Calculated properties

Q: What does r²SCAN+U give for Mn2CrF6 (P42/mnm)?
A: The net moment is 0.00 μB/atom.

Task: estimate the r²SCAN result for LuFe4As2 (P42/mnm).
Answer: density 8.76 g/cm³, cohesive energy 4.51 eV/atom and states at Fermi level 0.436 per eV per atom

Task: estimate the r²SCAN+rVV10 result for MgMn2P2 (P-4m2).
Answer: energy of formation -0.62 eV/atom

Task: estimate the r²SCAN+rVV10 result for Ba2SrWO6 (R-3).
Answer: net moment 0.00 μB/atom

Q: What does PBEsol+U+V (U and V by linear response) give for LiVO2 (P63mc) (element: V)?
A: The largest moment of an atom by PBEsol+U+V is 1.50 μB.

Q: What does r²SCAN give for LaRh (Cmcm)?
A: The ratio of the density of states at the Fermi level to its mean on the emptier side is 0.56 and the mean density of states on the emptier side is 0.61 per eV per atom.

In the lab, BaFe2O4 (Cmc21) shows an ordered moment of 4.58 μB (for Fe).
Q: What does r²SCAN+U give for barium monoferrite (I-4)?
A: The largest atomic moment is 3.70 μB, the magnetisation is 0.00 T and the lead of parallel spins over the best other order is -307 meV per magnetic atom.

Task: estimate the r²SCAN result for Mn2CoSb (Cmcm).
Answer: volume 15.8 Å³/atom

In the lab, NaF (Fm-3m) shows a volume of 12.44 Å³/atom (303 K, diffraction).
Q: What does r²SCAN give for sodium fluoride (Cmcm)?
A: The volume is 12.1 Å³/atom.

Q: What does GGA-PBE give for Ti2VTe (P42/mmc)?
A: The net moment is 0.00 μB/atom.

Task: estimate the HSE result for Tl2AuGaSe4 (I4/mcm).
Answer: computed band gap 0.23 eV

Task: estimate the r²SCAN+rVV10 result for Mg3SbBr3 (Pm-3m).
Answer: density 4.00 g/cm³, energy above competing phases 95 meV/atom and cohesive energy 2.99 eV/atom

Q: What does r²SCAN+rVV10 give for GdSbO4 (I41/a)?
A: The shear modulus is 29 GPa and the Young's modulus is 82 GPa.

Task: estimate the GGA-PBE result for HoRhBi (Pnma).
Answer: volume 22.6 Å³/atom

Q: What does spin-polarised G0W0 from HSE06 (with PBE+U's spin-orbit coupling added) give for CdFeF4 (Cmmm) (start: HSE06)?
A: The band gap by G0W0 from HSE06 with spin-orbit coupling is 4.03 eV, the splitting of the conduction edge between the spins by G0W0 from HSE06 with spin-orbit coupling is 0.00 eV and the margin from the conduction edge up to the lowest empty d level by G0W0 from HSE06 with spin-orbit coupling is 3.07 eV.

Q: What does r²SCAN+U give for Li3NiFe3O8 (R-3m)?
A: The density is 4.37 g/cm³ and the energy above competing phases is 40 meV/atom.

Task: estimate the r²SCAN result for K2NpO4 (I4/mmm).
Answer: bulk modulus 65 GPa

Task: estimate the r²SCAN result for LaNi2Si2N (I4/mmm).
Answer: energy of formation -0.97 eV/atom

As measured, Mn2GeO4 (Pnma) has a density of 4.79 g/cm³ (α, olivine type, X-ray density).
Task: estimate the r²SCAN result for olivine manganese orthogermanate.
Answer: density 4.84 g/cm³, energy above competing phases 15 meV/atom and cohesive energy 5.00 eV/atom

Q: What does r²SCAN give for La2InGe2 (P4/mbm)?
A: The energy of formation is -0.87 eV/atom.

Task: estimate the GGA-PBE result for SrPdGe (P213).
Answer: energy of formation -0.74 eV/atom

Task: estimate the GGA-PBE result for zirconium sesquioxide (Pnma) (no spin).
Answer: volume 11.3 Å³/atom

When Cs2AgInBr6 (Fm-3m) is measured, the optical gap is 2.36 eV (powder, diffuse reflectance).
Task: estimate the HSEsol result for cubic double perovskite cesium silver indium bromide.
Answer: computed band gap 1.25 eV

Q: What does optB86b-vdW give for HgGaI4 (P-1)?
A: The energy of formation is -0.38 eV/atom.

Measurements on BaSn2 (P-3m1) find a volume of 34.65 Å³/atom (293 K, diffraction).
Q: What does r²SCAN give for BaSn2 (P-3m1)?
A: The volume is 35.9 Å³/atom.

Q: What does r²SCAN+rVV10 give for Ca2Sc2CSb2 (I4/mmm)?
A: The net moment is 0.00 μB/atom.

Q: What does HSE give for TlLu2AsSe2 (P-3m1)?
A: The computed band gap is 0.75 eV.

Task: estimate the GGA-PBE result for BiCd2O2(AsO4) (Cmc21).
Answer: net moment 0.00 μB/atom

As measured, Rb2WS4 (Pnma) has a volume of 29.87 Å³/atom (diffraction).
Task: estimate the r²SCAN result for Rb2WS4 (P21/m).
Answer: volume 31.8 Å³/atom

Task: estimate the DD-RSH-CAM result for Li3Al2H8(BH4) (Pnma).
Answer: computed excess of the least direct gap over the band gap by DD-RSH-CAM 0.06 eV

In experiments on Ag2Te (P21/c), the cohesive energy is 2.82 eV per atom (heats of formation). In experiments on Ag2Te (hessite, P21/c), the density is 8.4 g/cm³.
Task: estimate the r²SCAN+rVV10 result for Ag2Te (Pn-3m) (no spin).
Answer: density 5.31 g/cm³ and cohesive energy 2.73 eV/atom

Task: estimate the HSE06 with spin-orbit coupling result for MgCd2S3 (Immm).
Answer: excess of the least direct gap over the band gap by HSE06 with spin-orbit coupling 0.05 eV and narrowing of HSE06's band gap by spin-orbit coupling 0.00 eV